We ran Meep, on r2SCAN with the gap of G0W0 from r2SCAN on InN [Pbca, orthorhombic] (gap: G0W0, wavelength: 193, period: 100, width: 30, height: 150) and found that its wire-grid polarizer extinction ratio at 193 nm is 30.8 dB and its TM transmittance of the wire-grid polarizer at 193 nm is 29 %.

We ran Boltzmann equation in PET-MAD, on a structure that the potential relaxed and DFT didn't on TiHfZn2N4 [Pc, monoclinic] (temperature: 300) and found that its wave-like tunneling fraction of κL at 300 K from the Boltzmann transport equation with a machine learning potential is 0.83 %, its relative weight of the four-phonon channel in the scattering of phonons that carry heat, from MLIP-based Boltzmann transport at 300 K is 4.8 %, its phonon mean free path at 50% cumulative lattice thermal conductivity at 300 K (BTE, machine-learning potential) is 180.4 nm, its lattice thermal conductivity along the a axis at 300 K from the Boltzmann transport equation with a machine learning interatomic potential is 20.64 W/m-K, its κ_lat along the b axis at 300 K from the phonon Boltzmann equation with a machine-learned potential is 20.33 W/m-K and its MLIP-based BTE lattice thermal conductivity along c at 300 K is 18.17 W/m-K.

When In3TlS3 [Pnnm, orthorhombic] (temperature: 300) is calculated with Boltzmann equation in r2SCAN+rVV10, the average lattice thermal conductivity at 300 K from the Boltzmann transport equation with r2SCAN is 1.14 W/m-K, the mean relative phonon linewidth at 300 K (BTE, r2SCAN) is 2.51 % and the relative coherence contribution to the lattice thermal conductivity at 300 K (BTE, r2SCAN) is 10.62 %.

We ran r2SCAN+D4 on NbSI2 [P1] and found that its shear modulus G is 15 GPa and its Young's modulus of elasticity is 36 GPa.

When ZnGa2GeN4 [I-4] is calculated with HSE06, the calculated direct band gap is 2.83 eV and the calculated energy gap including spin-orbit interaction is 2.83 eV. When ZnGa2GeN4 (alloy, P63mc) is measured, the band gap is 3.02 eV.

We ran r2SCAN+U on CuO [Pbam, orthorhombic] and found that its maximum local moment m_max is 0.64 Bohr magnetons, its Js is 0.00 T and its ferromagnetic stabilization energy relative to the lowest competing magnetic order is -48 meV per magnetic atom. When CuO (C2/c) is measured, the ordered moment is 0.64 μB (for Cu).

When CuNi2Mn3(11-20) surface [P-3m1, trigonal] is calculated with r2SCAN, the vacuum work function is 4.44 eV.

We ran r2SCAN on InIrMg(112) surface [P42/mmc, tetragonal] and found that its γ_surf is 1.28 J m-2.

When Ba2HgB2O6 [C2/m, monoclinic] is calculated with r2SCAN0, the net spin moment is 0.00 μ_B/atom.

When Mg3TeO6 [R-3, rhombohedral] is calculated with G0W0 with the Bethe-Salpeter equation (from r2SCAN), the lowest direct exciton energy (G0W0+BSE) is 5.69 eV and the calculated exciton binding energy included in the optical gap is 0.90 eV.

When α-Zn3P2 is calculated with r2SCAN, the net spin moment is 0.00 μ_B/atom.

When Sr2HgAs2 [Cmc21] is calculated with r2SCAN+rVV10, the enthalpy of formation is -1.07 eV per atom.

When NbTi2FeO8 [Amm2, orthorhombic] is calculated with PBEsol+U, on the structure from r2SCAN+U, of the electrons alone, at long wavelengths, the refractive index is 2.763 and the birefringence Δn is 0.198.

When Bi2PTe3IBr2 [Cm] is calculated with r2SCAN with spin-orbit coupling, the spin splitting at the bottom of the conduction band with the r2SCAN meta-GGA is 181 meV, the coefficient of the k-linear term in the conduction-band-edge spin splitting calculated with r2SCAN is 2.49 eV Å, the relative weight of the Rashba component in the r2SCAN conduction-band-edge spin texture is 99 %, the proportion of conduction band edge spin polarization along one axis, r2SCAN meta-GGA is 61 %, the r2SCAN overall share of conduction-band-edge spins along a single axis is 60 % and the valley splitting at the valence band maximum (r2SCAN) is 0.000 meV.

We ran r2SCAN on β-B2O3 [Cmc21, orthorhombic] and found that its shear modulus G is 171 GPa and its Young's modulus of elasticity is 386 GPa. In the lab, B2O3 (amorphous) shows a Young's modulus of 17 GPa. In the lab, B2O3 (amorphous, glass) shows a shear modulus of 6.7 GPa (ultrasonic).

When WAlO4 [C2/m, monoclinic] (temperature: 300, grain: 50) is calculated with Boltzmann equation in PET-MAD, on a structure that the potential relaxed and DFT didn't, the average lattice thermal conductivity at 300 K for a grain size of 50 nm (BTE, machine-learning potential) is 13.49 W/m-K.

When GeSi [Pnma, orthorhombic] is calculated with r2SCAN+rVV10, the shear modulus G is 63 GPa and the Young's modulus of elasticity is 151 GPa.

We ran r2SCAN+rVV10 on 3R-WS2 [R3m, rhombohedral] and found that its enthalpy of formation is -0.92 eV per atom. Experimentally, WS2 (P63/mmc) has a formation enthalpy of -62 kcal/mol (298 K).

We ran r2SCAN on Cu2O [Pn-3m, cubic] (temperature: 300, carriers: electrons, doping: 19) and found that its best-to-worst-axis S²σ ratio at 300 K from AMSET, at the electron concentration that maximizes the best-axis S²σ is 1.0, its maximum n-type thermoelectric figure of merit at 300 K for an assumed κL is 0.28, its conduction-band deformation potential is 6.0 eV, its high-frequency dielectric constant used as input to AMSET is 8.2 and its relative permittivity εr (static, AMSET input) is 9.1.

When Si4C3(211) surface [I213, cubic] is calculated with r2SCAN (remark: may be polar), the γ_surf is 2.25 J m-2.

We ran HSE06 on Sn24GaCsGe4Sb4 [F-43m, cubic] and found that its calculated bandgap energy is 0.74 eV.

When VInO4 [Cmcm, orthorhombic] is calculated with r2SCAN+rVV10, the enthalpy of formation is -2.31 eV per atom.

We ran r2SCAN on Mg3N2 [P63/mmc, hexagonal] and found that its K0 is 117 GPa.

We ran r2SCAN on scheelite-type WPbO4(101) surface [I41/a, tetragonal] and found that its E_vac − E_VBM is 6.24 eV.